Calculated properties

CoNi$_{3}$Ge$_{2}$Si$_{2}$ [Amm2, no. 38] was studied in hybrid DFT (HSE06) (remark: doubtful: it includes the strain energy of another functional's geometry), where its heat of formation equals -0.28 eV/atom.

Pb$_{2}$AlBiO$_{6}$ [Fm$\bar{3}$m, no. 225] was studied in MACE-MPA-0 (machine-learned potential), where its heat of formation equals -1.53 eV/atom.

Within WC, Au2CuGa [P4/mmm] is found to have a heat of formation of -0.12 eV/atom.

Cu3SbTe4 [I-42m] was studied in PET-MAD-S 1.6 (machine-learned potential), where its heat of formation equals -0.09 eV/atom.

Within DFT (r2SCAN), potassium hexafluoropalladate(IV) [Fm$\bar{3}$m, no. 225] is found to have a heat of formation of -2.34 eV/atom. Experiment gives K2PdF6 (phase not stated) a formation enthalpy of -2040 kJ/mol (298 K).

Within DFT (r2SCAN), Cs2InF5 [P4/mmm] is found to have a heat of formation of -2.97 eV/atom.

Within r²SCAN+rVV10, Bi$_{2}$SeTe$_{2}$ [R3m, no. 160] is found to have a heat of formation of -0.32 eV/atom. Experimentally, Bi2SeTe2 (R-3m) has a formation enthalpy of -102 kJ/mol, or -0.211 eV per atom (at 298 K, by electromotive force measurements).

silicon disulfide [I4/mcm, no. 140] was studied in rev-vdW-DF2, where its heat of formation equals -0.72 eV/atom. When SiS2 (Ibam) is measured, the formation enthalpy is -250.6 kJ/mol, or -0.8658 eV/atom (298 K).

silicon diselenide [P$\bar{3}$m1, no. 164] was studied in PBEsol+D3(BJ), where its heat of formation equals -0.39 eV/atom. As measured, SiSe2 (phase not stated) has a formation enthalpy of -177.6 kJ/mol (single crystal, 298.15 K, fluorine combustion calorimetry).

Sr$_{4}$GeS$_{5}$ [I4/m, no. 87] was studied in MS-PBEl (remark: doubtful: it includes the strain energy of another functional's geometry), where its heat of formation equals -1.75 eV/atom.

Within RPA@r²SCAN, CdAlH$_{5}$ [Immm, no. 71] is found to have a heat of formation of 0.14 eV/atom.

Bi$_{4}$As$_{2}$S$_{3}$ [P$\bar{3}$m1, no. 164] was studied in rVV10, where its heat of formation equals -0.24 eV/atom.

Within DFT (PBEsol), HfTiSi [P4/nmm, no. 129] is found to have a heat of formation of -0.79 eV/atom.

Within OFR2, Mg$_{2}$Sc$_{2}$Pt$_{3}$ [R$\bar{3}$m, no. 166] (remark: doubtful: it includes the strain energy of another functional's geometry) is found to have a heat of formation of -1.01 eV/atom.

Sr8AuN4 [R-3m] was studied in PET-OMAD-S (machine-learned potential), where its heat of formation equals -0.63 eV/atom.

LiRhSi$_{2}$ [P2$_{1}$/m, no. 11] was studied in DFT (PBEsol), where its heat of formation equals -0.50 eV/atom.